First-principles data

Q: What does DFT-r2SCAN give for AgAuIn₂ (No. 26) (periodic 1/1 multilayer)?
A: The mean nearest-neighbour (NN) distance of silver for a coordination number of 8 is 2.904 Å.

Q: What does DFT-r2SCAN give for NbMoAs₂ (No. 7) (periodic 2/2 multilayer)?
A: The mean nearest-neighbour (NN) distance of niobium for a coordination number of 6 is 2.594 Å and the mean nearest-neighbour (NN) distance of molybdenum for a coordination number of 6 is 2.588 Å.

Task: estimate the DFT-r2SCAN result for TiSnO4 (Pca21) (2 + 2 superlattice).
Answer: median photon energy of the optical transitions 6.956 eV

Q: What does DFT-r2SCAN give for Hf₄Fe₃Ir (No. 123)?
A: The net magnetization is 0.2 Bohr magnetons per atom.

Task: estimate the DFT-PBEsol result for PtPdNiAl (No. 47).
Answer: heat of formation -0.6 eV per atom

Q: What does DFT-PBEsol give for LaPt₄ (No. 139)?
A: The reflectivity at 589 nm is 56.69 %, the refractive index at 589 nm is 3.663, the imaginary part of the refractive index at 589 nm is 3.476, the refractive index at 193 nm is 1.340 and the imaginary part of the refractive index at 193 nm is 2.103.

Q: What does rMGGAC give for Co₂Al₂Ge (No. 164)?
A: The near-Fermi-level density of states (DOS, window half-width ≈ 0.4 eV) is 0.610 states/eV per atom.

Q: What does PET-OMat-S (machine-learned potential) give for VFeNi2 (P4/mmm)?
A: The C44 is 144.5 GPa, the largest normal-mode wavenumber at the simulation cell's Brillouin-zone center is 270.4 cm-1, the ν_VRH is 0.236, the longitudinal wave speed cL in a polycrystal is 6.131 km s⁻¹, the polycrystalline shear wave velocity is 3.605 km s⁻¹ and the θD from elastic constants is 529.8 K.

Task: estimate the rVV10 result for a sheet of CaMgSbI (bilayer, 0° twist, I atop Sb).
Answer: calculated band-gap energy 1.5 eV

Q: What does AM05 give for L21 FeCo₂Ga?
A: The near-Fermi-level density of states (DOS, window half-width ≈ 0.4 eV) is 0.514 states/eV per atom, the near-EF spin polarization is -13.08 % and the largest atomic spin magnetic moment is 2.770 μB.

Task: estimate the HISS result for MgCdY6Al4 (P4/mmm) (1 + 1 superlattice).
Answer: calculated band-gap energy 0.0 eV

Task: estimate the AM05 result for Pd2CuNiIn4Bi2 (P3m1) (1 + 1 superlattice) (remark: doubtful: it includes the strain energy of another functional's geometry).
Answer: heat of formation -0.1 eV per atom

Q: What does DFT-HSE06 give for TaRh (No. 123)?
A: The near-Fermi-level density of states (DOS, window half-width ≈ 0.4 eV) is 0.611 states/eV per atom.

Task: estimate the DFT-PBEsol result for Ti4Cu3Ni3 (Cmmm) (1 + 1 superlattice).
Answer: mean nearest-neighbour (NN) distance of nickel for a coordination number of 14 2.728 Å

Q: What does DFT (LDA) give for Hf₃Zr₃CN (No. 149) (periodic 2/2 multilayer) (remark: doubtful: it includes the strain energy of another functional's geometry)?
A: The heat of formation is -0.8 eV per atom.

Q: What does DFT-PBEsol give for KAuAl₂O₄ (No. 187) (periodic 1/1 multilayer)?
A: The volume per atom is 11 Å^3/atom.

Q: What does r2SCAN+D3(BJ) give for GeSe₂ (No. 137)?
A: The density ρ is 4.990 g/cc, the ⟨dNN⟩ is 2.381 Å, the lattice parameter a is 3.675 Å, the c-axis lattice parameter is 11.36 Å and the mean nearest-neighbour (NN) distance of selenium for a coordination number of 2 is 2.381 Å.
In experiments on GeSe2 (amorphous), the density is 4.16 g/cm³ (293 K).

Q: What does DFT-HSE06 give for Pb₄Cd₂Se₃S₃ (No. 47) (periodic 1/1 multilayer)?
A: The mean nearest-neighbour (NN) distance of selenium for a coordination number of 6 is 2.963 Å.

Q: What does DFT-PBEsol give for MgZrO₃ (No. 161) (remark: doubtful)?
A: The electron band mass is 1.67 m₀.

Q: What does r2SCAN+SOC give for Ti₆TeS (No. 12) (periodic 2/2 multilayer)?
A: The volume per atom is 17 Å^3/atom.

Q: What does SevenNet-0 (machine-learned potential) give for Ge (No. 96)?
A: The volume per atom is 21 Å^3/atom.
As measured, Ge (P43212) has a volume of 20.45 Å³/atom (diffraction).

Q: What does DFT-r2SCAN give for Ti₂MoRu₄Ag (No. 123)?
A: The density ρ is 9.859 g/cc, the ⟨dNN⟩ is 2.652 Å, the lattice parameter a is 4.345 Å, the c-axis lattice parameter is 6.278 Å and the mean nearest-neighbour (NN) distance of titanium for a coordination number of 8 is 2.682 Å.

Q: What does DFT-r2SCAN give for Mg2PdCu3 (R-3m)?
A: The near-Fermi-level density of states (DOS, window half-width ≈ 0.4 eV) is 0.320 states/eV per atom.

Task: estimate the MACE-MPA-0 (machine-learned potential) result for PdPtZn₂O₄ (No. 166) (periodic 1/1 multilayer).
Answer: C44 30.44 GPa, ν_VRH 0.343, longitudinal wave speed cL in a polycrystal 4.582 km s⁻¹, polycrystalline shear wave velocity 2.241 km s⁻¹ and θD from elastic constants 326.8 K